Calculated properties

| compound | space group | system | functional | volume [Å³/atom] | measured |
|---|---|---|---|---|---|
| As2 B3 Ga1 N2 | Pmm2, orthorhombic | - | DFT-LDA | 13.2 | - |
| B4 In1 Sb5 | R3m, rhombohedral | - | r²SCAN | 21.7 | - |
| B20 cobalt monosilicide | P2$_1$3, cubic | - | r²SCAN | 10.6 | - |
| Ge1 Ni2 Ru2 Si1 | P$\bar{6}$m2, hexagonal | - | PET-OMat-S (machine-learned potential) | 12.6 | - |
| Ba1 Mg1 N4 Ta2 | I$\bar{4}$m2, tetragonal | - | PET-OMat-S (machine-learned potential) | 13.7 | - |
| pilsenite (Bi$_4$Te$_3$) | - | - | r²SCAN+rVV10 | 34.9 | volume = 34.22 Å³/atom (diffraction) |
| titanium | Im$\bar{3}$m, cubic | under an applied pressure of 3 GPa | GGA-PBEsol | 16.1 | Ti (Im-3m) at ambient pressure: volume = 17.68 Å³/atom (298 K, diffraction) |
| Ge1 Se2 Sn1 | Pmn2$_1$, orthorhombic | - | rVV10 | 26.9 | - |
| FeF2 | P42/mnm | - | GGA-PBEsol | 11.6 | volume = 12.16 Å³/atom (diffraction) |
| SnGeSi2O8 | P1 | +1.5% biaxial strain in the (001) plane | PET-OMat-S (machine-learned potential) | 17.6 | - |
| Al2 As3 Ga1 | P3m1, trigonal | - | PBE+D3(BJ)-ATM+SOC | 22.8 | - |
| zinc indate | Pnma, orthorhombic | -1.2% uniaxial strain parallel to [100] | MACE-MPA-0 (machine-learned potential) | 13.5 | - |
| Ag2Nb2O3Se3 | R3 | - | SevenNet-l3i5 (machine-learned potential) | 19.1 | - |
| hexagonal boron nitride | - | under biaxial strain of +1.5% in the (0001) plane | GFN1-xTB (tight binding) | 9.4 | unstrained BN (P63/mmc): volume = 9.04 Å³/atom (diffraction) |
| As1 Cl1 Cu1 Ga1 | Cc, monoclinic | - | GGA-PBE | 24.3 | - |
| L10 FeNi | P4/mmm, tetragonal | - | GGA-PBEsol | 10.8 | volume = 11.49 Å³/atom (diffraction) |